DFT results

[DFT (r2SCAN)] SnFeF6 (space group R-3): E_f = -2.60 eV atom⁻¹
[DFT (r2SCAN)] Ru4BaSb12 (space group Im-3): ρ = 8.06 g/cm3, signed distance to the hull of all other phases (positive above) = -25 meV per atom, energy of cohesion = 3.79 eV atom⁻¹, density of states at the Fermi level = 0.38 per eV per atom
[DFT (PBE)] Sn2Au7Rb4 (space group R-3m): cell volume per atom = 31.7 Å3/atom; vs measured: volume = 29.88 Å³/atom (diffraction)
[DFT (r2SCAN)] Rb2SrO4 (space group Ibam): ρ = 3.57 g/cm3, signed distance to the hull of all other phases (positive above) = 103 meV per atom, energy of cohesion = 3.56 eV atom⁻¹
[PBE+U] MgMnO4H2 (space group Fdd2): ρ = 3.73 g/cm3
[DFT (PBE)] AuCuMgGd (space group F-43m): largest local moment = 6.99 μ_B, μ0M = 0.00 T, absolute spin polarisation at the Fermi level = 0.0 %, lowest energy among non-FM spin configurations, referenced to FM = -3 meV per magnetic atom
[DFT (r2SCAN)] CuBi2PbO5 (space group P-1): ρ = 8.18 g/cm3, energy of cohesion = 3.97 eV atom⁻¹
[DFT (PBE)] Al3BC3 (space group P63/mmc): E_f = -0.09 eV atom⁻¹
[r2SCAN+D4] S4F5N3 (space group P1): cell volume per atom = 16.3 Å3/atom
[DD-RSH-CAM with spin-orbit coupling] KCdP (space group P-6m2): offset of the lowest direct gap above the band gap calculated with DD-RSH-CAM = 0.12 eV
[DFT (PBE)] Sn7Mg (space group I4/mmm): magnetization M = 0.00 μB per atom
[r2SCAN+rVV10] Th2ONTe2 (space group Immm): magnetization M = 0.00 μB per atom
[DFT (r2SCAN)] HfB2O5 (space group I41/amd): ρ = 5.32 g/cm3, signed distance to the hull of all other phases (positive above) = 98 meV per atom, energy of cohesion = 7.06 eV atom⁻¹
[r2SCAN+U+rVV10] pyrochlore Ni2Hg2OF6: ρ = 7.84 g/cm3, signed distance to the hull of all other phases (positive above) = -40 meV per atom
[DFT (r2SCAN)] Zn2Zr (space group P63/mmc): E_f = -0.36 eV atom⁻¹; vs measured: Zn2Zr (Fd-3m): formation enthalpy = -148 kJ/mol (298 K)
[r2SCAN+U] Co3LiGe2O8 (space group R-3m): magnetization M = 0.00 μB per atom
[DFT (r2SCAN)] silica (space group Fd-3m): cell volume per atom = 16.9 Å3/atom; vs measured: volume = 15.04 Å³/atom (diffraction)
[r2SCAN+rVV10] RbScC2O6 (space group R-3m): E_f = -2.30 eV atom⁻¹
[DFT (r2SCAN)] MgCoGe (space group Imma): largest local moment = 1.00 μ_B, μ0M = 0.25 T, absolute spin polarisation at the Fermi level = 24 %, lowest energy among non-FM spin configurations, referenced to FM = 4.4 meV per magnetic atom
[DFT (r2SCAN)] K2PbNi2C4N4 (space group Fmm2), gap: HSE06, wavelength: 589, thickness: 500: calculated Kane parameter Ep for the transition across the lowest direct bandgap = 1.29 eV
[hybrid DFT (HSE06)] TaGaCa2O6 (space group R-3): calculated VBM–CBM gap = 6.16 eV
[r2SCAN+U] CuCoF3 (space group R-3c): magnetization M = 0.00 μB per atom
[r2SCAN+rVV10] LaCoNS (space group P63mc): cell volume per atom = 18.1 Å3/atom
[the Hubbard-I limit (on PBEsol, with multiplets scaled to measurement)] EuLaO2I2 (space group P4mm): ΔCT (occupied bands → 4f states) = 2.2 eV, valency of the lanthanide ion within Hubbard-I = 3